{"compound": "Nb7WCN5", "space_group": "Amm2, orthorhombic", "method": "HSE03", "computed band gap [eV]": 0.00}
{"compound": "BaPbP", "space_group": "P-6m2, hexagonal", "system": "at the lattice parameters of SrPbP", "method": "PBEsol", "computed band gap [eV]": 0.00}
{"compound": "Li2TaNbO6", "space_group": "R-3", "method": "WC", "computed band gap [eV]": 2.78}
{"compound": "α-CsCl", "method": "HSE06", "computed band gap [eV]": 6.35, "experiment": "band gap 8.3 eV"}
{"compound": "Ti2MnRu", "space_group": "P4/mmm, tetragonal", "method": "PBE", "computed band gap [eV]": 0.00}
{"compound": "ordered ZnS0.75Se0.25", "space_group": "P3m1, trigonal", "system": "sheared by +1.2% between the [0001] and [1-100] axes", "method": "PBE", "computed band gap [eV]": 1.44}
{"compound": "Zr3Ta3Ga4", "space_group": "Amm2", "system": "-1.6% biaxial strain in the (001) plane", "method": "PBE", "computed band gap [eV]": 0.00}
{"compound": "ordered InSe0.5S0.5", "space_group": "P-3m1, trigonal", "system": "-4.5% biaxial strain in (0001), no Poisson relaxation", "method": "PBE+D3(BJ)", "computed band gap [eV]": 1.16}
{"compound": "cubic perovskite PbSnO3", "space_group": "Pm-3m", "method": "GW (G₀W₀@PBE)", "computed band gap [eV]": 2.76, "experiment": "PbSnO3 (Fd-3m): band gap 2.8 eV (powder, UV-vis diffuse reflectance)"}
{"compound": "rhombohedral perovskite KNbO3", "method": "LDA", "computed band gap [eV]": 1.94}
{"compound": "GeTiO4", "space_group": "P63mc, hexagonal", "method": "LDA", "computed band gap [eV]": 4.51}
{"compound": "YScN2", "space_group": "P4/mmm, tetragonal", "system": "uniaxial strain ε = -3% along [100]", "method": "PBE", "computed band gap [eV]": 0.00}